Al1 Ge1 Ni1 [F-43m], at 16 GPa | AM05 | lowest zone-center optical phonon frequency (negative if imaginary): 258.5 cm⁻¹
B1 Ga3 P3 Sb1 [Amm2] | r2SCAN0 | atomic volume: 19 Å3/atom
InTlBi2 [I-42d] | HSE06 | atomic volume: 40 Å3/atom
Mo2 Nb1 V1 [Fm-3m] | LDA | K_0: 245 GPa
F3 Na2 Rb1 [Immm] | PBEsol | lattice parameter a: 3.633 Å | b lattice parameter: 4.535 Å | c: 11.73 Å | crystal density: 3.239 g cm⁻³ | mean nearest-neighbor separation: 2.342 Å
scheelite-type ScVO4 [I41/a] | HSE06 | calculated energy gap: 4.1 eV; vs measured: ScVO4 (I41/amd): optical gap 3.49 eV (77 K, lowest band of the luminescence excitation spectrum)
Al2 Fe1 Ir2 Pd1 Ti2 [P-4m2] | SevenNet-l3i5 (machine-learned potential) | atomic volume: 14 Å3/atom
Al2 Cd1 Se1 Te3 [P1], +3% uniaxial strain along [010], other dimensions held | PET-OMat-S (machine-learned potential) | energy relative to the unstrained structure: 3.511 meV/atom | applied uniaxial stress (σ > 0 for tension): 1.145 GPa
N1 Zr1 [P-62m], +1.2% biaxial strain in the (0001) plane | PBEsol (remark: without LO-TO splitting) | maximum zone-center phonon frequency (no LO-TO splitting): 652 cm⁻¹
Ag5 Ir2 [C2/m] | HISS | density of states within about 0.2 eV of the Fermi energy: 0.339 states/eV per atom
Al1 In1 Se2 Te1 [Cm] | HSE06+D3(BJ) | atomic volume: 25 Å3/atom
Mg2Cd2ZnTe5 [R3m] | MS-PBEl (remark: doubtful: it includes the strain energy of another functional's geometry) | ΔE_f: -0.6 eV per atom
Cu6 In1 Rh3 Sn2 [C2/m] | PBEsol | ΔE_f: -0.2 eV per atom
Ca1 S3 Sn1 [Pnma] | PBEsol (remark: doubtful) | mean high-frequency relative permittivity: 9.752 | mean long-wavelength refractive index: 3.123
Al1 S2 Se1 Te1 Tl1 Zn1 [P1] | PET-OMat-S (machine-learned potential) | transverse elastic wave velocity in the polycrystal: 1.921 km/s | elastic-constant Debye temperature T_D: 212.1 K
Cu1 O2 Tl1 [R-3m] | rev-vdW-DF2 | density of states within about 0.2 eV of the Fermi energy: 0.728 states/eV per atom | ⟨v_F⟩: 1.466 10⁵ m/s